| Formula | Symmetry | System | Method | Remark | Result | observed |
|---|---|---|---|---|---|---|
| wurtzite HgTe | - | +2.4% (11-20) biaxial strain | r2SCAN meta-GGA | without LO-TO splitting | highest Γ-point phonon frequency 126 cm^-1 | HgTe (zinc blende, F-43m): highest zone-centre phonon 116 cm⁻¹ (film, 1.5 K, resonant Raman scattering) |
| Ga3P2Sb | I-4m2 | - | PET-OMAD-S (machine-learned potential) | - | volume per atom 22.6 Å^3/atom | - |